We ran v2-sregTM on LaGaAsBi in C222_1, #20 (P = 2 GPa) and found that its density of states within about 0.2 eV of the Fermi level is 0.077 states/eV per atom.

When Ti2Mo2AgCu3 in P4mm is calculated with DFT (LDA), the density of states within about 0.2 eV of the Fermi level is 1.063 states/eV per atom.

We ran CHGNet 0.3.0 (machine-learned potential) on Ti8C2N3 in C2/m (at 6 GPa) and found that its volume is 11 Å³ per atom.

We ran DFT-PBEsol on Y3GeS2 in C2/c and found that its volume is 22 Å³ per atom.

When Sn5Co2Sc4 in C2/m, #12 is calculated with DFT-HSE06, the density of states within about 0.4 eV of the Fermi level is 0.409 states/eV per atom.

When Ni5Co2Sn in I4/mmm is calculated with DFT-HSE06, the calculated band gap is 0.0 eV.

We ran DFT-PBEsol on ZnNiC4N4 in P4_2/mcm, #132 and found that its energy of formation is 0.2 eV per atom.

We ran PET-MAD-S 1.6+D3(BJ) (machine-learned potential) on SnSr2H8 in C2/m, #12 and found that its lowest optical phonon at the zone centre (negative if imaginary) is 90.04 cm⁻¹.

When Pd5IrSi3 in I-4m2, #119 is calculated with r2SCAN+rVV10, the energy of formation is -0.6 eV per atom.

We ran PET-OMat-S (machine-learned potential) on NiSi in Pmmn and found that its volume is 12 Å³ per atom. In experiments on NiSi (Pnma), the volume is 12.15 Å³/atom (diffraction).

We ran DFT-HSE06 on AgCaTeF in P4/nmm, #129 (+0.5% uniaxial strain parallel to [001]) and found that its calculated band gap is 2.1 eV.

When AuAgK2Rb2As2 in Pm, #6 (same cell size and shape as Rb2K2AgAuP2) is calculated with DFT-HSE06, the calculated band gap is 1.7 eV.

We ran DFT-HSE06 on 2H-MoS2 in P6_3/mmc, #194 (P = 2 GPa) and found that its calculated band gap is 1.3 eV.

When ZnTe in P6422 (at 6 GPa) is calculated with DFT-PBEsol, the volume is 23 Å³ per atom. Experimentally, ZnTe (F-43m) at ambient pressure has a volume of 28.08 Å³/atom (diffraction).

We ran DFT-HSE06 on W2Ru4IrPt in C2 (C2 order) and found that its calculated band gap is 0.0 eV.

We ran HSE03 on ordered Al0.5In0.5SiTe3 in P312, #149 (remark: doubtful) and found that its hole mass (harmonic mean over directions) is 0.391 m_e.